First-principles data

Crystal, Symmetry, Case, Theory, Remark, Result, experimental value
RbK5Cl6, C2/m, -, MACE-MPA-0+D3(BJ) (machine-learned potential), -, volume per atom 31.7 Å3/atom, -
BN, #194, (0001) plane strained biaxially by +2%, r2SCAN+rVV10, -, E(ε) − E(0) 23.83 meV atom⁻¹; mean in-plane stress (negative in compression) 20.39 GPa, -
delta′-NTi2, #141, (001) plane strained biaxially by -1.5%, PET-OMAD-S (machine-learned potential), -, volume per atom 12.1 Å3/atom, unstrained NTi2 (I41/amd): volume = 12.58 Å³/atom (diffraction)
B2 RuAl, Pm-3m, -, DFT (r2SCAN), -, bulk modulus 224 GPa, bulk modulus = 208 GPa
CuO, #131, -, DFT-PBE, -, electronic DOS in a window of about ±0.2 eV centered on the Fermi energy 0.555 states/eV per atom; mean Fermi velocity ⟨vF⟩ 2.985 10⁵ m/s, -
Hf2KO6Sc, #12, -, MACE-MPA-0 (machine-learned potential), without LO-TO splitting, highest phonon wavenumber at q = 0 (without LO–TO splitting) 744 cm^-1, -
MoS8SnTi2, #12, -, PET-MAD-S 1.6 (machine-learned potential), -, lowest optical phonon frequency at Γ (imaginary shown as negative) 63.14 cm^-1, -
Co8PdRu, #10, "-3% (010) biaxial strain, out-of-plane dimension fixed", DFT-PBEsol, -, electronic DOS in a window of about ±0.2 eV centered on the Fermi energy 1.292 states/eV per atom; near-EF spin polarization -27.22 %; largest on-site spin moment 1.653 μB; mean in-plane stress (negative in compression) -18.08 GPa, -